DFT results

1. Zr2AgAl3 (R-3m): DFT-PBEsol mean atomic volume 17.5 Å^3/atom
2. ScPdPtZn (F-43m): PET-OMat-S (machine-learned potential) mean atomic volume 16.2 Å^3/atom
3. Mn3Fe (Pm-3m): PET-OMAD-S (machine-learned potential) mean atomic volume 10.2 Å^3/atom
4. ordered Hf0.5Ti0.5Mo (P4/mmm): DFT-r2SCAN mean atomic volume 17.0 Å^3/atom
5. CsHF (C2/m): DFT-r2SCAN mean atomic volume 23.6 Å^3/atom
6. PtPdAgMg (Pmmm): SCAN mean atomic volume 15.4 Å^3/atom
7. Ge4SSeTe2 (R3m), P = 6 GPa: PET-MAD-S 1.6 (machine-learned potential) mean atomic volume 21.9 Å^3/atom
8. VIr (Pm-3m): DFT (LDA) (remark: doubtful) mean atomic volume 13.4 Å^3/atom [experimental value: VIr (P4/mmm): volume = 14.00 Å³/atom (diffraction)]
9. HfTiV4Mn6 (I4/mmm): DFT-r2SCAN (remark: doubtful) mean atomic volume 14.6 Å^3/atom
10. 2H delafossite YCuO2, +0.5% biaxial strain parallel to (0001): MACE-MPA-0 (machine-learned potential) mean atomic volume 16.0 Å^3/atom
11. KGaF4 (P4/mmm): DFT-HSE06 (remark: doubtful: two programs disagree under PBEsol) mean atomic volume 15.4 Å^3/atom [experimental value: KGaF4 (Pnma): volume = 14.56 Å³/atom (diffraction)]
12. LaCoC2 (Amm2): DFT-r2SCAN mean atomic volume 13.6 Å^3/atom
13. MgCo3Mn6O16 (P3m1): DFT-HSE06 (remark: not the ground state) mean atomic volume 10.2 Å^3/atom
14. ScSF (P4/nmm): r2SCAN+SOC mean atomic volume 13.7 Å^3/atom
15. La6Zn4AlGa (I4/mmm): r2SCAN+SOC mean atomic volume 26.7 Å^3/atom
16. Co4Ni (Immm), -1.2% biaxial strain in the (100) plane: MEAM (force field) mean atomic volume 10.9 Å^3/atom